DFT results

Within PET-MAD-S 1.6 (machine-learned potential), WMo5N6 (space group C2/m) (+1% uniaxial strain along [001]) is found to have a volume of 10.0 Å³ per atom. Within PBE+D3(BJ), WNb3S7Se (space group P3m1) (+0.5% (0001) biaxial strain) is found to have a volume of 18.8 Å³ per atom. tungsten molybdenum oxide (WMoO6) (space group P4mm) (under 3 GPa) was studied in DFT (LDA), where its volume equals 13.4 Å³ per atom. Within PBE+U, calcium cobalt oxide (CaCo2O4) (space group Pnma) is found to have a volume of 9.6 Å³ per atom. Sn (tin) (space group Imma) was studied in DFT-r2SCAN, where its volume equals 27.6 Å³ per atom. As measured, Sn (I41/amd) has a volume of 27.06 Å³/atom (298 K, diffraction). strontium gallium niobium oxide (Sr3GaNbO7) (space group I4mm) (+1% (001) biaxial strain) was studied in MACE-MPA-0 (machine-learned potential), where its volume equals 14.3 Å³ per atom. Within DFT (LDA), SnSi3Ge4 (space group P-43m) is found to have a volume of 22.4 Å³ per atom. tin germanide (Sn3Ge5) (space group P3m1) (+2% uniaxial deformation along [1-100]) was studied in PET-OMat-S+D3(BJ) (machine-learned potential), where its volume equals 27.9 Å³ per atom. Within DFT-PBE, CdHgC2S6 (space group R-3) is found to have a volume of 21.3 Å³ per atom. Li3AuH4O4 (space group Cm) was studied in DFT-PBEsol, where its volume equals 8.9 Å³ per atom. strontium scandium chromium oxide (SrScCrO4) (space group Pnma) was studied in PBE+U, where its volume equals 16.8 Å³ per atom. AlBNSb (space group Cm) (-1.5% uniaxial deformation along [010]) was studied in DFT-r2SCAN, where its volume equals 15.7 Å³ per atom. Within DFT-PBEsol, Ge3SiO8 (space group Cmmm) is found to have a volume of 9.3 Å³ per atom. Within MACE-MPA-0 (machine-learned potential), Ge2Sn3Si3 (space group R3m) is found to have a volume of 26.3 Å³ per atom. Within DFT-PBE, MgF2 (space group Imma) (started as C2/m) is found to have a volume of 18.6 Å³ per atom. In experiments on MgF2 (P42/mnm), the volume is 10.87 Å³/atom (diffraction). europium zirconium selenide (EuZrSe3) (space group Pnma) was studied in PBE+U, where its volume equals 26.1 Å³ per atom. In the lab, it shows a volume of 24.99 Å³/atom (diffraction).